Computed values

At the DFT-HSE06 level, VTi$_5$C$_3$ in No. 157 (remark: without LO-TO splitting) shows a top zone-centre optical mode of 684 cm⁻¹. According to DFT-PBEsol, zinc-blende boron monophosphide (under +4.5% shear between [001] and [110]) (remark: without LO-TO splitting) has a top zone-centre optical mode of 833 cm⁻¹. As measured, unstrained BP (zinc blende, F-43m) has a highest zone-centre phonon of 794 cm⁻¹ (300 K, Raman scattering). According to SevenNet-l3i5 (machine-learned potential), magnesium orthogermanate in No. 164 (remark: without LO-TO splitting) has a top zone-centre optical mode of 749 cm⁻¹. When Mg2GeO4 (Fd-3m) is measured, the highest zone-centre phonon is 777 cm⁻¹ (powder, Raman). At the PET-MAD-S 1.6 (machine-learned potential) level, CdSc2SiN4 in I-42m (at 10 GPa) (remark: without LO-TO splitting) shows a top zone-centre optical mode of 842 cm⁻¹. According to DFT-HSE06, Tl$_2$H$_2$I$_3$Br in No. 42 (+0.5% isotropic strain within the (001) plane) (remark: without LO-TO splitting) has a top zone-centre optical mode of 1551 cm⁻¹. At the DFT-PBEsol level, Ta2NbSn2 in P4/mbm (remark: without LO-TO splitting) shows a top zone-centre optical mode of 245 cm⁻¹. According to DFT-r2SCAN, TaZr$_5$ in No. 189 (remark: without LO-TO splitting) has a top zone-centre optical mode of 204 cm⁻¹. According to DFT-HSE06, Ba$_4$PBiO in No. 107 (under +1.5% shear between [100] and [001]) (remark: without LO-TO splitting) has a top zone-centre optical mode of 285 cm⁻¹. At the DFT (LDA) level, PdNiCa$_2$ in No. 225 (remark: without LO-TO splitting) shows a top zone-centre optical mode of 227 cm⁻¹. At the r2SCAN+D3(BJ) level, MgLa2GeO6 in R-3 (+3% uniaxial strain along [11-20]) (remark: without LO-TO splitting) shows a top zone-centre optical mode of 719 cm⁻¹. At the DFT-PBEsol level, BeK$_2$Rb$_2$AsP in No. 160 (remark: without LO-TO splitting) shows a top zone-centre optical mode of 822 cm⁻¹. According to EAM (force field), Cu$_4$Ni in No. 87 (ε$_{biax}$ = +2.4% in the (001) plane, all other strains zero) (remark: without LO-TO splitting) has a top zone-centre optical mode of 218 cm⁻¹. At the DFT-PBEsol level, IrMoVTa in No. 216 (remark: without LO-TO splitting) shows a top zone-centre optical mode of 225 cm⁻¹. According to rev-vdW-DF2, Cu2PbTe3 in Imm2 (remark: doubtful: the pseudopotential, basis or grid may have caused an error; without LO-TO splitting) has a top zone-centre optical mode of 221 cm⁻¹. At the DFT-r2SCAN level, HgLaO$_6$I in No. 149 (remark: without LO-TO splitting) shows a top zone-centre optical mode of 709 cm⁻¹. At the DFT-PBEsol level, BaCaMg in I4mm (remark: without LO-TO splitting) shows a top zone-centre optical mode of 181 cm⁻¹. According to PET-OMat-S (machine-learned potential), Pt$_2$ScMgSr in No. 119 (at the lattice parameters of SrMgTiPt$_2$) (remark: without LO-TO splitting) has a top zone-centre optical mode of 315 cm⁻¹. According to DFT-r2SCAN, CdHg2Zn3Te6 in Pmm2 (remark: without LO-TO splitting) has a top zone-centre optical mode of 186 cm⁻¹. According to DFT (LDA), SnAlCuSe$_4$ in No. 82 (ε$_{biax}$ = +2% in the (001) plane, all other strains zero) (remark: without LO-TO splitting) has a top zone-centre optical mode of 341 cm⁻¹. According to DFT-HSE06, L12 Rh$_3$Zr (+1.2% isotropic strain within the (111) plane) (remark: without LO-TO splitting) has a top zone-centre optical mode of 216 cm⁻¹. At the DFT-PBEsol level, PdRuP in No. 129 (remark: without LO-TO splitting) shows a top zone-centre optical mode of 460 cm⁻¹. At the DFT (LDA) level, ZnHg3Te4 in Amm2 (remark: without LO-TO splitting) shows a top zone-centre optical mode of 169 cm⁻¹. According to MACE-MPA-0 (machine-learned potential), PbNa$_2$Br$_4$ in No. 65 (remark: without LO-TO splitting) has a top zone-centre optical mode of 168 cm⁻¹. According to PET-OMat-S (machine-learned potential), NaRbO in No. 166 (remark: without LO-TO splitting) has a top zone-centre optical mode of 337 cm⁻¹. At the DFT-HSE06 level, BiZrTi in No. 139 (remark: without LO-TO splitting) shows a top zone-centre optical mode of 256 cm⁻¹. According to SevenNet-l3i5 (machine-learned potential), VNiInBr$_6$ in No. 149 (remark: not the ground state; doubtful: it relaxed to a cell whose proportions differ from the given one's by over 8%; without LO-TO splitting) has a top zone-centre optical mode of 224 cm⁻¹. At the DFT-PBEsol level, AlCuW in No. 69 (remark: without LO-TO splitting) shows a top zone-centre optical mode of 368 cm⁻¹. According to DFT-PBEsol, AlRu$_3$Mo$_2$ in No. 123 (remark: without LO-TO splitting) has a top zone-centre optical mode of 338 cm⁻¹. At the PET-MAD-S 1.6 (machine-learned potential) level, RhAuO$_2$ in No. 194 (remark: without LO-TO splitting) shows a top zone-centre optical mode of 682 cm⁻¹. At the DFT-PBEsol level, InAsS in No. 11 (uniaxially strained by +2.4% along [100]) (remark: doubtful: differences from other cells or methods may come from unequal k-meshes, smearings or other settings; without LO-TO splitting) shows a top zone-centre optical mode of 287 cm⁻¹. At the GFN1-xTB (tight binding) level, 3R-tungsten disulphide (remark: doubtful: it relaxed to a cell whose proportions differ from the given one's by over 8%; without LO-TO splitting) shows a top zone-centre optical mode of 445 cm⁻¹. Experiment gives WS2 (P63/mmc) a highest zone-centre phonon of 438.3 cm⁻¹ (powder, 300 K, infrared reflectance). At the DFT-r2SCAN level, Al$_2$GaN$_3$ in No. 119 (remark: without LO-TO splitting) shows a top zone-centre optical mode of 790 cm⁻¹.